At the DFT (r2SCAN) level, ScGa4N5 in I-4m2, tetragonal shows a formation energy from the elements of -0.85 eV atom⁻¹.

At the DFT (r2SCAN) level, AcLaTl2Se3S in Pm shows a formation energy from the elements of -1.68 eV atom⁻¹.

According to SCAN, HgZnSe2 in P3m1 (remark: doubtful: it includes the strain energy of another functional's geometry) has a formation energy from the elements of -0.45 eV atom⁻¹.

According to DFT (r2SCAN), MgTiO3 in R32 has a formation energy from the elements of -3.03 eV atom⁻¹. Measurements on MgTiO3 (R-3) find a formation enthalpy of -1570 kJ/mol (298 K, Kubaschewski's thermochemical tables).

At the AM05 level, Nb3C2 in P4/mbm (remark: doubtful: it includes the strain energy of another functional's geometry) shows a formation energy from the elements of -0.27 eV atom⁻¹.

At the DFT (PBEsol) level, LuAgO in P4/nmm, tetragonal shows a formation energy from the elements of -2.02 eV atom⁻¹.

According to TM, Ga2B4N3P3 in C222, orthorhombic (remark: doubtful: it includes the strain energy of another functional's geometry) has a formation energy from the elements of -0.24 eV atom⁻¹.

At the DFT (r2SCAN) level, ZrPtGe in P-6m2, hexagonal shows a formation energy from the elements of -1.00 eV atom⁻¹.

At the r2SCAN+rVV10 level, LiSb3O4Cl2 in Amm2, orthorhombic shows a formation energy from the elements of -1.55 eV atom⁻¹.

According to r2SCAN+D3(BJ), CuIn2SbSe2 in I-4m2, tetragonal (remark: doubtful: it includes the strain energy of another functional's geometry) has a formation energy from the elements of -0.38 eV atom⁻¹.

According to MS0, Zr2CoGe in P21/m, monoclinic has a formation energy from the elements of -0.66 eV atom⁻¹.

According to r2SCAN+D3(BJ), Zr3Se4Te2 in P-3m1, trigonal has a formation energy from the elements of -1.40 eV atom⁻¹.

According to AM05, MgCd3S4 in I-42m, tetragonal has a formation energy from the elements of -0.80 eV atom⁻¹.

At the MS2 level, Ga3Al3As4Sb2 in Cm (remark: doubtful: it includes the strain energy of another functional's geometry) shows a formation energy from the elements of -0.33 eV atom⁻¹.

At the DFT (PBEsol) level, Sc3CoPd2Ag3Zn3 in Imm2 shows a formation energy from the elements of -0.39 eV atom⁻¹.

According to DFT (r2SCAN), Pb5S2Se2Te in R3m, rhombohedral has a formation energy from the elements of -0.64 eV atom⁻¹.

At the DFT (PBEsol) level, V3CrW2 in Amm2 shows a formation energy from the elements of -0.06 eV atom⁻¹.

According to DFT-LDA, YHSe2 in P21/m, monoclinic (remark: doubtful: it includes the strain energy of another functional's geometry) has a formation energy from the elements of -1.18 eV atom⁻¹.

At the PET-MAD-S 1.6 (machine-learned potential) level, K2Al2Po3Te in Fmm2, orthorhombic shows a formation energy from the elements of -0.80 eV atom⁻¹.

According to DFT-LDA, PdNiGe2Si2 in R-3m (remark: doubtful: it includes the strain energy of another functional's geometry) has a formation energy from the elements of -0.26 eV atom⁻¹.

At the DFT-LDA level, CaBe5P4 in P-3m1, trigonal shows a formation energy from the elements of -0.45 eV atom⁻¹.

According to DFT-LDA, ZrNi2Sb in P63/mmc, hexagonal has a formation energy from the elements of -0.64 eV atom⁻¹.

According to DFT-LDA, Ta3Nb2 in I4/mmm, tetragonal (remark: doubtful: it includes the strain energy of another functional's geometry) has a formation energy from the elements of 0.03 eV atom⁻¹.

At the DFT (PBEsol) level, ZrAgGa in P-6m2 shows a formation energy from the elements of -0.39 eV atom⁻¹.

At the RPA@r2SCAN level, RbHBrI in Pm, monoclinic shows a formation energy from the elements of -1.06 eV atom⁻¹.

At the RPA@r2SCAN level, Ti2GeC in R3m, rhombohedral shows a formation energy from the elements of -0.78 eV atom⁻¹.

According to r2SCAN+rVV10, BeAg2PbTe4 in I-42m, tetragonal (remark: doubtful: it includes the strain energy of another functional's geometry) has a formation energy from the elements of -0.14 eV atom⁻¹.

According to DFT-LDA, ScCu3In2O6 in P-3m1 (remark: doubtful: it includes the strain energy of another functional's geometry) has a formation energy from the elements of -1.73 eV atom⁻¹.

According to vdW-DF3-opt2, BSe (boron monoselenide) in Fm-3m, cubic (remark: doubtful: it includes the strain energy of another functional's geometry) has a formation energy from the elements of 0.86 eV atom⁻¹.

According to MS-PBEl, IrCu2Al in F-43m, cubic has a formation energy from the elements of -0.32 eV atom⁻¹.

According to rVV10, Pb2TiSe2S2 in Fmm2, orthorhombic (remark: doubtful: it includes the strain energy of another functional's geometry) has a formation energy from the elements of -0.79 eV atom⁻¹.

At the PET-OMat-S (machine-learned potential) level, Ba4SbI2Cl3 in Cm shows a formation energy from the elements of -2.06 eV atom⁻¹.